DFT results

Task: estimate the r2SCAN meta-GGA result for VPdP8 (P-31c).
Answer: V/N 15.5 Å³/atom

Task: estimate the r²SCAN+D4 result for α-P4S4.
Answer: V/N 23.4 Å³/atom
In the lab, it shows a volume of 23.57 Å³/atom (diffraction).

Q: What does r²SCAN+U+rVV10 give for FeHPO4 (P21)?
A: The V/N is 10.2 Å³/atom.

Q: What does r2SCAN meta-GGA give for RhH3 (R-3c, no. 167) (no spin)?
A: The V/N is 6.8 Å³/atom.

Q: What does HSEsol give for LiNaTe (Pnma, no. 62)?
A: The V/N is 23.8 Å³/atom.
Experiment gives it a volume of 25.07 Å³/atom (diffraction).

Q: What does r2SCAN meta-GGA give for Gd2B3 (Cmcm, no. 63)?
A: The V/N is 14.6 Å³/atom.

Task: estimate the r2SCAN meta-GGA result for MoWO4 (P-1, no. 2).
Answer: V/N 10.9 Å³/atom

Task: estimate the r2SCAN meta-GGA result for Mn2KP2 (P-3m1, no. 164).
Answer: V/N 21.7 Å³/atom

Task: estimate the HSEsol result for CdNaSb (Pnma, no. 62).
Answer: V/N 26.2 Å³/atom

Q: What does r2SCAN meta-GGA give for TiCsO2 (Fd-3m, no. 227)?
A: The V/N is 20.8 Å³/atom.

Q: What does r²SCAN+U give for V2Cr3O10 (P21/c, no. 14)?
A: The V/N is 9.8 Å³/atom.

Q: What does r²SCAN+rVV10 give for KCsSe (P-62m, no. 189)?
A: The V/N is 37.7 Å³/atom.

Q: What does r2SCAN meta-GGA give for ZrMn2Fe4Al6 (Immm)?
A: The V/N is 14.0 Å³/atom.

Q: What does r2SCAN meta-GGA give for AlAu2Gd (Fm-3m, no. 225)?
A: The V/N is 20.0 Å³/atom.

Task: estimate the r²SCAN+D4 result for (Cl2O)(Cl2)2·H2O (P21, no. 4).
Answer: V/N 20.4 Å³/atom

Task: estimate the r2SCAN meta-GGA result for V2BiRb3O8 (P-3m1, no. 164).
Answer: V/N 17.9 Å³/atom